Calculated properties

Calculations on Al₂GaInO₆ in R3, #146 (+0.8% isotropic strain within the (0001) plane) with LDA yield a hole mass (harmonic mean over directions) of 3.176 m_e.

Calculations on elemental iron in No. 229 (started as bcc) with r2SCAN yield a net moment of 2.58 μB per atom. When Fe (Im-3m) is measured, the saturation moment per atom is 2.2 μB (bcc).

Calculations on Ba$_2$ZrTiO$_6$ in No. 123 (-1% uniaxial strain along [110]) with rigid-ion Morse (force field) yield a volume of 13.7 Å³ per atom.

Calculations on monoclinic nickel diphosphide in No. 15 (+0.8% biaxial strain in the (100) plane) with LDA yield a lowest optical phonon at the zone centre (negative if imaginary) of 91.90 cm⁻¹.

Calculations on GeSi$_{14}$C in No. 156 (-0.8% uniaxial strain along [11-20]) with PBE (remark: doubtful) yield a density of states within about 0.4 eV of the Fermi level of 0.068 states/eV per atom.

With PET-OMat-S (machine-learned potential), we obtain for Fe5Co3Mn2 in P4/mmm an elastic constant C44 of 119.8 GPa, a Poisson's ratio (Hill average) of 0.306, a longitudinal speed of sound in a polycrystal of 5.924 km/s, a transverse speed of sound in a polycrystal of 3.133 km/s and an elastic Debye temperature of 463.9 K.

Calculations on CrFe4B2Si in I4/mcm with MACE-MPA-0 (machine-learned potential) yield a volume of 9.6 Å³ per atom.

Calculations on HfWSi in No. 156 with vdW-DF2 yield a density of states within about 0.2 eV of the Fermi level of 0.508 states/eV per atom, a mean Fermi velocity of 3.486 10⁵ m/s, a shear modulus (Hill average) of 39.72 GPa, a Young's modulus (Hill average) of 108.7 GPa, an elastic constant C11 of 183.1 GPa and an elastic constant C12 of 93.78 GPa.

With SevenNet-l3i5 (machine-learned potential), we obtain for Ba2TiRuO6 in Fm-3m (started as I4/m) a volume of 13.2 Å³ per atom.

Calculations on copper dialuminide in No. 139 with PBE (remark: without LO-TO splitting) yield a top optical phonon of 270 cm⁻¹.

Calculations on dibismuth tritelluride in No. 166 with r2SCAN+rVV10 (remark: doubtful: it includes the strain energy of another functional's geometry) yield an energy of formation of -0.26 eV per atom. In the lab, it shows a formation enthalpy of -79.21 kJ/mol (powder, 298 K, EMF of concentration cells).

Calculations on rock-salt sodium bromide with PBE (remark: doubtful; without LO-TO splitting) yield a top optical phonon of 134 cm⁻¹. When NaBr (Fm-3m) is measured, the highest zone-centre phonon is 135 cm⁻¹ (film, far-infrared transmission).

Calculations on tetragonal PbTiO3 in P4mm (+3.6% uniaxial strain along [001], other dimensions held) with HSE06 yield a calculated smallest direct gap of 3.883 eV.

Calculations on B1 scandium(III) nitride (+3.38% shear strain between [110] and [001]) with PBEsol (remark: without LO-TO splitting) yield a top optical phonon of 312 cm⁻¹. In the lab, ScN (Fm-3m) shows a highest zone-centre phonon of 340.7 cm⁻¹ (film, spectroscopic ellipsometry).

With PET-MAD-S 1.6 (machine-learned potential), we obtain for Ti$_2$CSn MAX phase in No. 194 (-0.8% biaxial strain in the (0001) plane) (remark: without LO-TO splitting) a top optical phonon of 576 cm⁻¹.

With PBEsol+D3, we obtain for CuInSe2 in P-4m2 (-2% biaxial strain in the (001) plane) a volume of 23.7 Å³ per atom. Experiment gives unstrained CuInSe2 (I-42d) a volume of 24.26 Å³/atom (diffraction).

Calculations on orthorhombic barium metatitanate (+1% biaxial strain in the (001) plane) with PBE yield a lowest optical phonon at the zone centre (negative if imaginary) of -143.6 cm⁻¹, a mean electronic relative permittivity of 5.530 and a long-wavelength refractive index (mean over directions) of 2.352. Measurements on unstrained BaTiO3 (P4mm) find an electronic permittivity of 5.76 (approximate, square of visible refractive index 2.4). Measurements on unstrained BaTiO3 (orthorhombic, Amm2) find a refractive index of 2.395 (at 589 nm, least principal value).

Calculations on aluminium in No. 225 with revPBE+D3(BJ) yield an elastic constant C44 of 52.75 GPa. Experiment gives it a C44 of 28.2 GPa (300 K).

Calculations on FePdCo$_2$ in No. 139 (+2.4% biaxial strain in the (001) plane, other dimensions held) with LDA yield a net moment of 1.60 μB per atom.

With PBE+D3(BJ), we obtain for Cs$_2$Pb$_2$Cl$_3$I$_3$ in No. 47 a calculated band gap of 1.30 eV.

With HSE06@PBE, we obtain for ordered Ga$_{0.375}$Al$_{0.625}$N in No. 8 a calculated smallest direct gap of 4.594 eV.

With PBE, we obtain for ordered In$_{0.5}$Ga$_{0.5}$P in No. 31 a lattice constant a of 4.044 Å, a lattice constant b of 8.127 Å, a lattice constant c of 5.725 Å, a density of 4.351 g/cm³, a mean distance to the nearest neighbour of 2.427 Å and a shortest distance from In to its first shell of neighbours of 2.547 Å.

Calculations on B$_5$P$_3$As$_2$ in No. 160 (+3% biaxial strain in the (0001) plane) with LDA yield a hole mass (harmonic mean over directions) of 0.267 m_e, an energy relative to the unstrained cell of 27.32 meV/atom and a mean in-plane stress, positive in tension of 11.38 GPa.

With PBEsol, we obtain for a 2D sheet of tantalum(IV) selenide (remark: without LO-TO splitting) a top optical phonon of 268 cm⁻¹.